First-principles data

crystal	symmetry	case	method	remark	result	expt.
ordered Mg0.5Zn0.5Te	P3m1	-	HSE06	-	calculated energy band gap 2.41 eV	-
MgHg2S2Se	I4mm	-	PBEsol	-	calculated energy band gap 0.00 eV	-
RhCo3Ag3Au	P-4m2	-	BEEF-vdW	-	electronic DOS in a window of about ±0.2 eV centered on the Fermi energy 1.164 states/eV per atom; spin polarisation near the Fermi level -70.87 %; highest spin moment of any atom 1.844 Bohr magnetons	-
TiRh4Al5	P4/mmm	-0.75% (001) biaxial strain	PBEsol	-	atomic volume 13.6 A^3/atom	-
FeCo4Pt	P6/mmm	-	WC	-	electronic DOS in a window of about ±0.2 eV centered on the Fermi energy 0.827 states/eV per atom; spin polarisation near the Fermi level -66.30 %; highest spin moment of any atom 2.607 Bohr magnetons	-
Ag3Mn3VSe8	R-3m	-	r²SCAN	-	magnetization M 0.87 Bohr magnetons per atom	-
Mo3AlC2	P63/mmc	-	PBEsol	-	electronic DOS in a window of about ±0.4 eV centered on the Fermi energy 0.703 states/eV per atom; Voigt–Reuss–Hill shear modulus 113.0 GPa; Hill Young's modulus EH 291.4 GPa; elastic constant C11 374.1 GPa; elastic constant C12 156.5 GPa; elastic constant C13 159.7 GPa	-
Ca2Fe2Ga2C	C2/m	-	TM	-	magnetization M 0.14 Bohr magnetons per atom	-
La2GaAl2Sn	Ama2	-	r²SCAN	-	atomic volume 25.7 A^3/atom	-
Zr4MnPdP2	Pm	-	SCAN	doubtful: it includes the strain energy of another functional's geometry	formation energy per atom -0.98 eV atom⁻¹	-
CuSnZn2O4	Imm2	-	r2SCAN+D3(BJ)	doubtful: it includes the strain energy of another functional's geometry	formation energy per atom -1.06 eV atom⁻¹	-
Ni (nickel)	Fm-3m	+0.5% (110) biaxial strain	ADP (force field)	-	strain energy 0.610 meV per atom; mean biaxial stress (tension positive) 1.782 GPa	-
YRu2Zn3	P6/mmm	-	PBEsol	-	atomic volume 16.1 A^3/atom	-
Ta8Pt	I4/mmm	-	PBEsol	-	formation energy per atom -0.20 eV atom⁻¹	-
IrPdSi2	Pmc21	-	r²SCAN	-	formation energy per atom -0.67 eV atom⁻¹	-
ScPd6Sb	P4/mmm	+2.4% (100) biaxial strain	r²SCAN	-	calculated energy band gap 0.00 eV	-
C5H5ClIN	P21/m	-0.75% [001] uniaxial strain	HSE06+D3	-	atomic volume 14.5 A^3/atom	unstrained C5H5ClIN (P21/m): volume = 14.63 Å³/atom (295 K, diffraction)
ordered Si0.5Sn0.5	P63mc	-	LDA	-	atomic volume 26.4 A^3/atom	-
SbInF6	R-3	-0.75% biaxial strain in the (0001) plane	r²SCAN	-	atomic volume 15.8 A^3/atom	-
LiNbRuSi	F-43m	-	LDA	-	lowest optical-branch frequency at the BZ center (negative for an imaginary mode) 238.8 cm⁻¹	-
Ca2VCrF10	P-1	at 6 GPa	HSE06	-	highest spin moment of any atom 2.857 Bohr magnetons	-
R-niobium(V) oxide	C2/m	+1.5% (100) biaxial strain	AM05	-	hole effective mass (harmonic mean over directions) 2.030 m_0; strain energy 3.948 meV per atom; mean biaxial stress (tension positive) 3.135 GPa	-
Zr3PO	R-3	-	r²SCAN	-	formation energy per atom -1.66 eV atom⁻¹	-
C24H15F6O8PS8	P-1	-	HSE06+D3	-	calculated energy band gap 0.34 eV	-
Cr3C2 (chrome carbide)	Cmcm	-	TPSS	-	calculated energy band gap 0.00 eV	Cr3C2 (Pnma): band gap = 0 eV (metallic, no gap)
CaLa2O4	Fd-3m	-	r²SCAN	-	atomic volume 18.6 A^3/atom	-
MoAu4	C2/m	+2% (010) biaxial strain	PET-OMat-S (machine-learned potential)	-	atomic volume 17.6 A^3/atom	-
Ti4HfSiN2	P-6m2	-	PET-OMat-S (machine-learned potential)	-	atomic volume 13.6 A^3/atom	-
Li2ZnGeS4	Pmn21	-	r²SCAN	-	formation energy per atom -1.05 eV atom⁻¹	-
Sr2IrGa2	C2/m	-	PBEsol+SOC	doubtful: it includes the strain energy of another functional's geometry	formation energy per atom -0.45 eV atom⁻¹	-
CsCl-type RhIn	-	+1% (110) biaxial strain	r²SCAN	-	atomic volume 16.7 A^3/atom	unstrained RhIn (Pm-3m): volume = 16.32 Å³/atom (diffraction)
LuRu2BP	Cmcm	-	HISS	-	calculated energy band gap 0.00 eV	-